A Cu substitutional on Al (site 2 of 2) in SrAl4O7 (C2/c) (1 out of 16) was studied in DD-RSH-CAM (remark: doubtful), where its calculated widest gap near the Fermi level equals 5.652 eV. Experiment gives SrAl4O7 (C2/c) an optical gap of 5.11 eV (powder, doped with 15% Dy3+, combustion synthesis, UV absorption).

A Sc substitutional on Ni in ilmenite NiTiO3 (doped with 12.5% scandium) was studied in r²SCAN+rVV10 (remark: not the ground state), where its calculated widest gap near the Fermi level equals 2.033 eV and its calculated gap between filled and empty levels equals 0.000 eV.

Within Hartree-Fock, a Si substitutional on O in NaCl-type BaO (1 out of 27) (remark: doubtful) is found to have a calculated widest gap near the Fermi level of 7.291 eV and a calculated gap between filled and empty levels of 7.291 eV. In experiments on undoped BaO (rocksalt, Fm-3m), the band gap is 4.0 eV.

Within HSE06+D3, Si2SSe3 (Cm) is found to have a calculated widest gap near the Fermi level of 3.167 eV and a calculated gap between filled and empty levels of 3.167 eV.

Within DFT (PBEsol), Pb2SSe (Pm) is found to have a calculated widest gap near the Fermi level of 0.208 eV and a calculated gap between filled and empty levels of 0.208 eV. In the lab, PbS0.5Se0.5 (alloy, Fm-3m) shows a band gap of 0.33 eV (300 K).

A neutral vacancy on the Ca sublattice in CaLaCuSe2Te (Cmcm) (simulation box of 36 atoms) was studied in SOGGA11, where its calculated widest gap near the Fermi level equals 1.048 eV and its calculated gap between filled and empty levels equals 0.000 eV.

A neutral Al-on-Nb antisite (5-fold site) in ScAlNb2O8 (Cm) (simulation box of 36 atoms) was studied in hybrid DFT (HSE06) (remark: doubtful: a hybrid seldom loses a moment, so this one has probably kept a false state from its start), where its calculated widest gap near the Fermi level equals 2.379 eV, its calculated gap between filled and empty levels equals 2.379 eV, its net spin moment of the cell equals 0.000 μB and its largest spin moment on one atom equals 0.820 μB.

Within r²SCANh, a C substitutional on Ge (site 2 of 8) in Ge2Si (P1) (1 out of 16) is found to have a calculated widest gap near the Fermi level of 0.306 eV and a calculated gap between filled and empty levels of 0.306 eV.

Within hybrid DFT (HSE06), scheelite ZrGeO4 is found to have a calculated widest gap near the Fermi level of 5.828 eV and a calculated gap between filled and empty levels of 5.828 eV.

An In substitutional on Ge (3-fold site) in Hf2Ge3SiN8 (Cm) (1 out of 6) was studied in DFT (PBEsol) (remark: doubtful: the moment doesn't fit the electron count, so bands are partly filled on this k-mesh), where its calculated widest gap near the Fermi level equals 1.494 eV and its calculated gap between filled and empty levels equals 0.000 eV.

Within mBEEF, C substituting for Si (site 1 of 4) in SiO2 (C2) (5% C) is found to have a calculated widest gap near the Fermi level of 6.382 eV and a calculated gap between filled and empty levels of 6.382 eV. Experiment gives undoped SiO2 (amorphous) a band gap of 8.9 eV (approximate).

Au substituting for Si in Cu2HgSiS4 (Pmn21) (1 in 4) was studied in hybrid DFT (HSE06), where its calculated widest gap near the Fermi level equals 1.074 eV.

Within hybrid DFT (HSE06), neutral H in an interstitial position in Ba2Mg2Sb3 (P-1) (simulation box of 28 atoms) is found to have a calculated widest gap near the Fermi level of 0.356 eV, a calculated gap between filled and empty levels of 0.356 eV, a net spin moment of the cell of 1 μB and a largest spin moment on one atom of 0.170 μB.

Within vdW-DF2, a Se substitutional on Cl in Rb3LaCl6 (R-3) (1 out of 18) is found to have a calculated widest gap near the Fermi level of 2.782 eV and a calculated gap between filled and empty levels of 0.166 eV.

A Na substitutional on Li in a sheet of Li2PdI6 (1 out of 8) was studied in r²SCAN+rVV10, where its calculated widest gap near the Fermi level equals 0.980 eV and its calculated gap between filled and empty levels equals 0.980 eV.

A Ga substitutional on Be (site 1 of 2) in MgBe2Te3 (Cc) (1 out of 12) was studied in DD-RSH-CAM, where its calculated widest gap near the Fermi level equals 1.629 eV, its calculated gap between filled and empty levels equals 0.750 eV, its net spin moment of the cell equals 1 μB and its largest spin moment on one atom equals 0.240 μB.